Calculated properties

cubic K3 Li1 O2 [Pn-3m], at 12 GPa; PBEsol; computed band gap E<sub>g</sub>: 2.21 eV
InGa3Se2S2 [P3m1], +2% uniaxial strain along [11-20]; PBE+D3(BJ); electron effective mass: 0.13 m_e
cubic Hf1 Mg4 O8 Si1 [F-43m]; PBEsol; electron effective mass: 0.38 m_e
trigonal Co1 Ni1 Te2 [P-3m1], +2% uniaxial strain along [0001]; PBEsol; cell volume per atom: 17.8 Å³/atom
γ-triphosphorus pentanitride, +2.4% biaxial strain in the (001) plane; PBEsol; electron effective mass: 0.74 m_e
wurtzite mercuric selenide; r2SCAN; cell volume per atom: 29.7 Å³/atom [observed: HgSe (F-43m): volume = 28.07 Å³/atom (diffraction)]
cubic calcium tin oxide (CaSnO<sub>3</sub>) [Pm-3m], on the lattice of PbSnO3; PET-MAD-S 1.6 (machine-learned potential); G<sub>H</sub>: 86.14 GPa; Young's modulus E in the Hill approximation: 212.4 GPa; single-crystal elastic constant C11: 276.4 GPa; single-crystal elastic constant C12: 60.34 GPa; single-crystal elastic constant C44: 73.99 GPa [observed: unstrained CaSnO3 (Pnma): shear modulus = 89.3 GPa (powder, ultrasonic interferometry)]
cubic Ga4 Mg1 O8 Zn1 [F-43m], +1.2% biaxial strain in the (110) plane; GFN1-xTB (tight binding); cell volume per atom: 11.5 Å³/atom